At the r²SCAN level, a (110)-oriented surface of TiTa2NbC4 in P4mm, no. 99 (film thickness 11.0 Å) shows a work function φ of 3.55 eV.
According to GGA-PBEsol, a (100)-oriented surface of Ni3Cu in Imm2, no. 44 (film thickness 4.9 Å) has a work function φ of 4.59 eV.
According to r2SCAN+rVV10, a (100)-oriented surface of ScZrSi in P4/nmm, no. 129 (film thickness 4.0 Å) has a work function φ of 3.22 eV.
According to SOGGA, a (10-10)-oriented surface of Pb2Sn2S3Se in R-3m, no. 166 (film thickness 6.0 Å) has a work function φ of 4.29 eV.
According to GGA-PBEsol, a (100)-oriented surface of AgCu in P4/nmm, no. 129 (film thickness 8.5 Å) has a work function φ of 4.40 eV.
According to HSE, a (100)-oriented surface of Zr3Ta2C5 in C2/m, no. 12 (film thickness 9.3 Å) has a work function φ of 4.62 eV.
At the vdW-DF-cx level, a (100)-oriented surface of Ta4WC5 in C2/m, no. 12 (film thickness 18.0 Å) shows a work function φ of 4.10 eV.
According to GGA-PBEsol, a (11-20)-oriented surface of PtCuAl3 in P3m1, no. 156 (film thickness 4.2 Å) has a work function φ of 4.72 eV.
At the HSE level, a (100)-oriented surface of TiVW in P4/nmm, no. 129 (film thickness 6.2 Å) shows a work function φ of 3.67 eV.
At the LDA level, a (101)-oriented surface of UBiTe in P4/nmm, no. 129 (film thickness 7.8 Å) shows a work function φ of 4.46 eV.
At the r²SCAN level, a (101)-oriented surface of CaLaCo4Ge4 in P4/mmm, no. 123 (film thickness 14.8 Å) shows a work function φ of 4.41 eV.
At the HSE level, a (100) surface slab of Ca2Ir2In (≈10-Å-thick layer, indices in the ordered crystal's lattice basis) shows a work function φ of 2.91 eV.
At the BEEF-vdW level, a (100)-oriented surface of YPt2GaSi in P4/nmm, no. 129 (film thickness 8.3 Å) shows a work function φ of 4.45 eV.
At the r2SCAN+SOC level, a (110)-oriented surface of NbV4W5 in P4/mmm, no. 123 (film thickness 6.5 Å) shows a work function φ of 4.85 eV.
According to OFR2, a (100)-oriented surface of CaMg2Cu2 in I4/mmm, no. 139 (film thickness 8.3 Å) has a work function φ of 3.56 eV.
At the r2SCAN+rVV10 level, a (010)-oriented surface of NiIn2 in Fddd, no. 70 (film thickness 9.4 Å) shows a work function φ of 4.23 eV.
At the r²SCAN level, a (110)-oriented surface of Pt5Ag4 in I4/mmm, no. 139 (film thickness 12.0 Å) shows a work function φ of 4.90 eV.
At the HSEsol+SOC level, the (10-10) surface of NbAu2 in P6/mmm (4.0 Å film) shows a work function φ of 5.45 eV.
According to HISS, a (100)-oriented surface of Ta2SnSe4 in Imm2, no. 44 (film thickness 8.5 Å) has a work function φ of 4.47 eV.
According to HSE, a (100)-oriented surface of HfTiB4 in I-4m2, no. 119 (film thickness 6.4 Å) has a work function φ of 4.61 eV.
According to LDA, a (101)-oriented surface of MgTi in P4/nmm, no. 129 (film thickness 13.7 Å) has a work function φ of 3.66 eV.
At the vdW-DF-cx level, a (010) surface slab of BaSr2FeO5 (thickness t ≈ 12 Å (ordered-cell indices), Se substitution at the outermost O sites) (remark: doubtful) shows a work function φ of 3.69 eV.
According to r²SCAN, a (001)-oriented surface of TiV3 in P4/nmm, no. 129 (film thickness 12.5 Å) has a work function φ of 3.40 eV.
At the GGA-PBEsol level, the (001) surface of ScTiNi in Pnma (11.0 Å film) shows a work function φ of 3.07 eV.
At the r²SCAN level, a (111)-oriented surface of Pd (film thickness 17.9 Å) shows a work function φ of 5.26 eV. Experimentally, the (111) surface of Pd (Fm-3m) has a work function of 5.67 eV ((111) face, from a review of measurements).
At the LDA level, the (110) surface of BaCaAu2 in Fm-3m (10.7 Å film) shows a work function φ of 1.78 eV.
According to GGA-PBEsol, the (110) surface of Y4TaN5 in I4 (15.8 Å film) has a work function φ of 2.20 eV.
According to HSE, a (11-20)-oriented surface of MnRhAs in P63mc, no. 186 (film thickness 6.0 Å) has a work function φ of 4.62 eV.
At the HISS level, a (010) surface slab of PtAg3 (roughly 8 Å in thickness, corresponding to a {110} face of the cubic parent) shows a work function φ of 4.43 eV.
At the GGA-PBEsol level, a (101)-oriented surface of Ir3Si in I4/mcm, no. 140 (film thickness 4.4 Å) shows a work function φ of 5.20 eV.
According to HSE, a (100)-oriented surface of BaPtSi3 in I4mm, no. 107 (film thickness 6.6 Å) has a work function φ of 3.68 eV.
According to HSE, the (001) surface of La2NiS in Cmcm (8.2 Å film) has a work function φ of 2.63 eV.